Simulation summary

crystal	symmetry	system	method	remark	result	observed
Tm2TiO5	Pnma, no. 62	point defect V_O	the study of a defect in HSE06 (with r2SCAN's lattice and size correction)	4f levels left out	energy distance from the anion vacancy's deepest charge transition level to the closer band edge with the HSE06 hybrid functional 1.53 eV	-
Bi4O7	P-1	-	HSE06+D3	-	calculated energy band gap 2.4 eV	band gap 1.82 eV (powder, UV-vis diffuse reflectance)
CaGe2B2O8	P-1	(1-10) surface	r2SCAN+rVV10	-	E_surf 0.8 J/m^2	-
Cs6GaSb3	P21/m	(10-1) surface	the study of adsorption in HSE06+D4 (starting from r2SCAN's structures)	-	CO adsorption energy (HSE06+D4) -0.32 eV	-
MnRhAl2	P4/mmm	-	r²SCAN	-	calculated energy band gap 0.0 eV	-
L21 Cu2ZrAl	-	(110) face	r²SCAN	-	vacuum work function 4.4 eV	-
TiGeO4	Cmmm, no. 65	-	r²SCAN	the crystal is unstable	O2 release energy 5.36 eV per molecule	-
SmBi3O6	Ia-3, no. 206	-	r²SCAN	-	elastic shear modulus 21 GPa; modulus of elasticity 60 GPa	-
PbAu3O6	C2/m, no. 12	-	r²SCAN	-	ρ_calc 10.07 g/cm3; decomposition energy ΔE_d (compound minus competing phases) 50 meV/atom; cohesive energy 3.41 eV atom⁻¹	-
ZrGeO4	I41/a	(001) surface	r²SCAN	-	E_surf 1.1 J/m^2	-
Ta6W	R-3	-	PBEsol	-	net magnetic moment μ 0.0 μB per atom	-
CaMg2Sb2	P-3m1, no. 164	-	HSE06	-	calculated E_g (direct) 2.05 eV; ρ_calc 3.88 g/cm3; decomposition energy ΔE_d (compound minus competing phases) -95 meV/atom	density 3.95 g/cm³ (Al2CaSi2 type, direct density measurement)